monoclinic F₄V [P2₁/c, No. 14], two-dimensional structure, number of layers: 1 / PBE+D3(BJ) / ionization potential (IP) 7.57 eV
perovskite NaO₃Sb(100) surface, slab thickness = 8.2 Å / DFT (PBEsol) / ionization potential (IP) 6.26 eV
ordered Al₀.₅Ga₀.₅Te₀.₅Se₀.₂₅S₀.₂₅, two-dimensional structure / HSE06+D3(BJ) (remark: doubtful) / ionization potential (IP) 6.08 eV
chalcopyrite MgSnAs2 [I-42d], (110) surface, 8.6 Å film / DFT-LDA / ionization potential (IP) 5.28 eV
Ga3PAs2 [Imm2], (010) surface, 6.0 Å film / r2SCAN meta-GGA / ionization potential (IP) 5.47 eV
rock salt ClNa(110) surface, slab thickness = 4.0 Å / DFT (PBEsol) / ionization potential (IP) 6.49 eV [measured: ClNa (Fm-3m): ionisation energy 8.54 eV (photoelectric threshold)]
orthorhombic Pb₂Se₂SnTe(100) surface [Imm2, No. 44], slab thickness = 6.5 Å / HSE06 hybrid DFT (remark: doubtful: the step to a band edge, which was taken from another method's bands, may not hold here) / ionization potential (IP) 4.39 eV
beta-Ag₂Te(010) surface, slab thickness = 4.4 Å / DFT (PBEsol) / ionization potential (IP) 4.25 eV
orthorhombic ClCsO₃(100) surface [Pmn2₁, No. 31], slab thickness = 6.6 Å / HSE06@PBE / ionization potential (IP) 7.44 eV
ClKO₄, (001) thin film, about 7 Å thick, with sulfur in place of the outermost oxygen / RPBE / ionization potential (IP) 6.00 eV
wurtzite ZnO [P63mc], (10-10) surface, 5.7 Å film / HSE06@PBE / ionization potential (IP) 7.40 eV [measured: ionisation energy 7.82 eV ((10-10) face)]
monoclinic NbO₄Y(010) surface [P2/c, No. 13], slab thickness = 10.8 Å / revPBE / ionization potential (IP) 6.88 eV
rhombohedral BeCd₂Mg₂Te₅(11-20) surface [R3m, No. 160], slab thickness = 9.0 Å / r2SCAN+rVV10 / ionization potential (IP) 5.83 eV
orthorhombic Hg₂S₂TeZn(100) surface [Imm2, No. 44], slab thickness = 4.3 Å / DFT (PBE) / ionization potential (IP) 5.54 eV
thortveitite-type In₂O₇Si₂(110) surface, slab thickness = 10.5 Å / DFT (PBE) / ionization potential (IP) 7.24 eV
wurtzite ZnS [P63mc], (11-20) surface, 9.5 Å film / DFT-LDA / ionization potential (IP) 6.34 eV [measured: ZnS (phase not stated): ionisation energy 7.5 eV (photothreshold)]
Sr2ZrSnO6 [P4/mbm], (100) surface, 8.7 Å film / HSE03 / ionization potential (IP) 6.80 eV
trigonal AlKMo₂O₈(10-10) surface [P-3m1, No. 164], slab thickness = 4.9 Å / HSE06@PBE / ionization potential (IP) 7.48 eV
Pt₃Se₅Te, two-dimensional structure / r2SCAN meta-GGA (remark: doubtful) / ionization potential (IP) 5.59 eV
orthorhombic AsB₃N₂(100) surface [Imm2, No. 44], slab thickness = 8.6 Å / DFT-LDA / ionization potential (IP) 5.91 eV
trigonal ordered Mg₀.₅Zn₀.₅S₀.₇₅Se₀.₂₅(11-20) surface [P3m1, No. 156], slab thickness = 9.9 Å / r2SCAN meta-GGA / ionization potential (IP) 6.09 eV
β-GaS [P63/mmc], sheet, 2 layers / PBE+D3(BJ) / ionization potential (IP) 6.00 eV [measured: GaS (P63/mmc): ionisation energy 6.5 eV]
InGa2Al2P5 [Imm2], (100) surface, 7.8 Å film / PBE+D3 / ionization potential (IP) 5.23 eV
zinc blende GaSb(110) surface [F-43m, No. 216], slab thickness = 6.6 Å / HSE06 hybrid DFT / ionization potential (IP) 4.98 eV [measured: ionisation energy 4.91 eV ((110) face)]
Rb2CdCl4 [I4/mmm], (100) surface, 13.0 Å film / r2SCAN meta-GGA / ionization potential (IP) 6.49 eV
GaAl2As2P [Cm], (010) surface, 6.0 Å film / HSE06@PBE / ionization potential (IP) 5.79 eV
chalcopyrite As₂BeSn(110) surface, slab thickness = 4.0 Å / DFT (PBEsol) / ionization potential (IP) 5.12 eV
HfO2, (100) film, about 9 Å thick, with Zr for the outermost Hf / HSE06 hybrid DFT / ionization potential (IP) 5.96 eV
rutile O₂Ti(100) surface [P4₂/mnm, No. 136], slab thickness = 4.6 Å / DFT (PBEsol) / ionization potential (IP) 8.01 eV [measured: O2Ti (P42/mnm): ionisation energy 8 eV ((110) face)]
InTe [R3m], sheet, 2 layers / PBE+D3(BJ) / ionization potential (IP) 5.04 eV
MgTe, (10-10) film, about 12 Å thick, with S for the outermost Te / HSE06@PBE / ionization potential (IP) 6.19 eV
trigonal Al₂NP(11-20) surface [P3m1, No. 156], slab thickness = 5.2 Å / HSE06 hybrid DFT / ionization potential (IP) 5.86 eV